hexagonal GaLuO3 (P6_3/mmc, hexagonal) by DFT-PBEsol => volume 11.7 Å³ per atom
orthorhombic scandium niobate (Cmmm, orthorhombic) by DFT (LDA) => volume 11.5 Å³ per atom
15R-ZnS (R3m) by PET-MAD-S 1.6 (machine-learned potential) => volume 19.6 Å³ per atom [experiment: volume 19.85 Å³/atom (15-layer polytype, diffraction)]
Zr2GeSi3N8 (Pm) by MACE-MPA-0 (machine-learned potential) => volume 12.5 Å³ per atom
orthorhombic cesium triiodide (Pnma, orthorhombic) by DFT-r2SCAN => volume 50.0 Å³ per atom [experiment: volume 47.45 Å³/atom (diffraction)]
triclinic GaIn2P3 (P1, triclinic) by PET-OMAD-S (machine-learned potential) => volume 23.6 Å³ per atom
BaAl2TiO6 (R-3) by MACE-MPA-0 (machine-learned potential) => volume 14.0 Å³ per atom
orthorhombic Mo2W2Nb (Fmm2, orthorhombic) by DFT-PBEsol => volume 15.8 Å³ per atom
monoclinic Ga6InAlN8 (Cm, monoclinic) by PET-MAD-S 1.6+D3(BJ) (machine-learned potential) => volume 11.6 Å³ per atom
tetragonal BiBaO2Br (I4mm, tetragonal) by PBE+D3(BJ) => volume 22.9 Å³ per atom
hexagonal WTaS2Se2 (P-6m2, hexagonal) by DFT (LDA) => volume 18.9 Å³ per atom
orthorhombic sodium lanthanum titanate (Cmmm, orthorhombic) by DFT-r2SCAN => volume 11.6 Å³ per atom